Calculated properties

Formula  Space group  System  measured  Functional  Result
diantimony triselenide  No. 12  temperature: 600, bands: hse06, carriers: electrons, doping: 19  -  phonons at Γ and the response to a field (r2SCAN+rVV10)  static permittivity, as AMSET was given it 75.6; polar phonon's effective energy 19 meV
LaIr2CdBi2  P-4m2  -  -  r2SCAN+rVV10  calculated band gap 0.00 eV
lanthanum orthoniobate  No. 14  -  LaNbO4 (C2/c): linear thermal expansion coefficient 16 10⁻⁶/K (polycrystal, 100% dense, 323 to 773 K, dilatometry)  r2SCAN, quasi-harmonic to first order  thermal expansion along c at 300 K by r2SCAN 5.0 10⁻⁶/K
FeCo4Al3  No. 123  -  -  r²SCAN  calculated band gap 0.00 eV
Li2Zn2InGa5As8  No. 25  -  -  GGA-PBEsol  volume 21.3 Å³ per atom
BiAuO2  P212121  -  -  r²SCAN  net magnetic moment 0.00 μB per atom
Pd3SnO8  No. 14  -  -  perturbation theory (r2SCAN)  electronic permittivity, as AMSET was given it 14.3
Ag2GaAlO4  No. 164  -  -  a model fitted to full electron-phonon transport (PBEsol, on bands fitted to HSE06's)  best power factor with holes, as a mean over directions, by a model fitted to full matrix elements 26 μW/(cm K²)
Ga2AlAs3  Cmc21  (010) surface  -  r²SCAN  surface energy 0.66 J/m²
MoIr3BeSi2  Pnma  -  -  GGA-PBEsol  net magnetic moment 0.00 μB per atom
tin hexaselenohypodiphosphate  No. 148  temperature: 600, bands: hse06, carriers: holes, doping: 19  -  AMSET without the carriers' screening of phonons (r2SCAN's bands fitted to HSE06's, with spin-orbit coupling)  mobility of holes at 600 K by AMSET 8 cm²/(V s); mobility of holes at 600 K by AMSET along the second-best axis 11 cm²/(V s); share of polar phonons in the pure crystal's scattering of holes at 600 K 89 %; rate at which polar phonons scatter holes in the pure crystal at 600 K 290.4 per ps; mobility with 10¹⁹ holes per cm³ at 600 K by AMSET 7 cm²/(V s); conductivity with 10¹⁹ holes per cm³ at 600 K by AMSET 12 S/cm
OsMo2Te4  No. 2  temperature: 300  -  derived from AMSET without the carriers' screening of phonons (r2SCAN's bands fitted to HSE06's, with spin-orbit coupling), and from the phonons' Boltzmann equation (r2SCAN+rVV10)  peak figure of merit with electrons at 600 K for the lattice scaled from 300 K 0.46
PbBiSbTe  R3m  temperature: 300, bands: hse06, doping: 19  -  Boltzmann transport in two models of scattering (r2SCAN's bands fitted to HSE06's, with spin-orbit coupling)  two-signed Seebeck coefficient at 300 K 29 μV/K
Ti4Os3  No. 148  -  -  r²SCAN  bulk modulus 235 GPa
BaCdPbP2  No. 166  temperature: 600, bands: hse06, carriers: holes, doping: 19  -  strained cells' levels (r2SCAN, without spin-orbit coupling)  holes' deformation potential 0.5 eV
Be2ZnPo3  Fdd2  -  -  r²SCAN  formation energy -0.18 eV per atom